DFT results

- FeAlF6 (space group R-3): DFT (r2SCAN) total magnetic moment per atom 0.00 μB per atom
- KNiO2 (space group C2/m): r2SCAN+U+rVV10 volume 11.6 Å³ per atom
- Ba2MgF6 (space group I4/mmm): DD-r2SCANH with spin-orbit coupling theoretical energy band gap 11.88 eV
- FePaO4 (space group I4_1md): r2SCAN+U bulk modulus B_0 163 GPa
- BaLaLuBe2O6 (space group Cm): hybrid DFT (HSE06) theoretical energy band gap 5.06 eV
- Th5Mn2Fe4Si6 (space group I4mm): DFT (r2SCAN) maximum atomic magnetic moment μ_max 3.42 Bohr magnetons, μ_0M_s 0.00 T, absolute value of the spin polarization at E_F 0.0 %, lowest energy among non-FM spin configurations, referenced to FM -56 meV per magnetic atom
- Sr2CuTeO6 (space group I4/m), bands: r2scan, kelvin: 600: r2SCAN+DMFT on the frontier bands at 600 K, paramagnetic E_g from paramagnetic frontier-band DMFT 2.2 eV, long-lived local moment along one axis from paramagnetic DMFT on the frontier bands 1 Bohr magnetons
- gadolinium sesquisulfide (Gd2S3) (space group Pnma): a learned potential, harmonic, on a structure that the potential relaxed and DFT didn't MLIP-predicted lowest ω_opt(Γ) (< 0 if imaginary) 55 cm⁻¹, MLIP highest zone-center phonon frequency without the non-analytical correction 346 cm⁻¹, minimum phonon frequency over cell-doubling q-points with a machine-learned interatomic potential (negative values denote imaginary frequencies) 42 cm⁻¹, MLIP minimum phonon frequency ω_min (negative if imaginary, otherwise 0) 0 cm⁻¹, maximum phonon frequency (machine-learning potential) 346 cm⁻¹, MLIP-predicted mean phonon wavenumber 192 cm⁻¹
- Hg2GeTe4 (space group I-4): r2SCAN+rVV10 total magnetic moment per atom 0.00 μB per atom
- sodium iron double molybdate (NaFeMo2O8) (space group C2/m): r2SCAN+U maximum atomic magnetic moment μ_max 4.02 Bohr magnetons, μ_0M_s 0.00 T, lowest energy among non-FM spin configurations, referenced to FM -4 meV per magnetic atom
- CsCaAs (space group P4/nmm): G0W0 with the Bethe-Salpeter equation (from r2SCAN) (remark: estimated for the indirect exciton, with the direct one at 2.41 eV) theoretical optical band gap (G0W0-BSE) 2.22 eV
- Ac7CoN2 (space group P-3m1): DFT (r2SCAN) volume 32.8 Å³ per atom
- NiPd3 (space group Pnma): DFT (r2SCAN) E_f 0.03 eV/atom
- ZnFe2TcO6 (space group R3): r2SCAN+U maximum atomic magnetic moment μ_max 3.94 Bohr magnetons, μ_0M_s 0.33 T, lowest energy among non-FM spin configurations, referenced to FM -217 meV per magnetic atom
- Ca2ZnGe (space group Pmn21): DFT (r2SCAN) total magnetic moment per atom 0.00 μB per atom
- BiGaO3 (space group Cm): DD-r2SCANH with spin-orbit coupling theoretical energy band gap 3.54 eV
- thallium difluorophosphate (TlPO2F2) (space group P-1): hybrid DFT (HSE06) theoretical energy band gap 5.51 eV
- K3LiGeO4 (space group C2): DFT-PBE E_f -1.74 eV/atom
- PdCu4 (space group I4/m): DFT (r2SCAN) bulk modulus B_0 168 GPa
- Li2VRhAs2 (space group P-4m2): DFT (r2SCAN) volume 16.3 Å³ per atom
- Al3O2 (space group P-3m1): DFT (r2SCAN) E_f -2.04 eV/atom
- Rb2HgTe2 (space group Ibam): r2SCAN+rVV10 m_e* 1.04 m_0
- LaIrPtSi2 (space group P4/nmm): DFT (r2SCAN) E_f -1.19 eV/atom
- antimony selenoiodide (SbSeI) (space group I4_1md): hybrid DFT (HSE06) theoretical energy band gap 1.80 eV [experiment: SbSeI (SbSI type, Pnma): band gap = 1.61 eV]
- lithium calcium silicate (Li2CaSiO4) (space group I-42m): DD-r2SCANH DD-r2SCANH minimum direct gap minus fundamental gap 0.49 eV
- barium manganate(V) (Ba3Mn2O8) (space group R-3m): DFT (r2SCAN) calculated density 5.34 g/cm3, energy relative to the most stable decomposition products -63 meV/atom, cohesive energy per atom 5.28 eV/atom [experiment: density = 5.25 g/cm³]
- Li3RuO3 (space group P1): DFT (r2SCAN) volume 8.7 Å³ per atom
- TlMnTe2 (space group R3m): DFT (r2SCAN) volume 29.2 Å³ per atom
- bismuth monoselenide (BiSe) (space group I-4): r2SCAN+rVV10 volume 32.9 Å³ per atom [experiment: BiSe (Fm-3m): volume = 26.87 Å³/atom (diffraction)]
- Sr4ZnCrO4(CO3)2 (space group C2): r2SCAN+U+rVV10 E_f -2.46 eV/atom
- LiSc2Al3 (space group R-3m): DFT (r2SCAN) calculated density 2.73 g/cm3, energy relative to the most stable decomposition products 31 meV/atom, cohesive energy per atom 3.79 eV/atom, total DOS at the Fermi energy 0.58 per eV per atom
- NiMnO2 (space group R-3m): hybrid DFT (HSE06) theoretical energy band gap 3.26 eV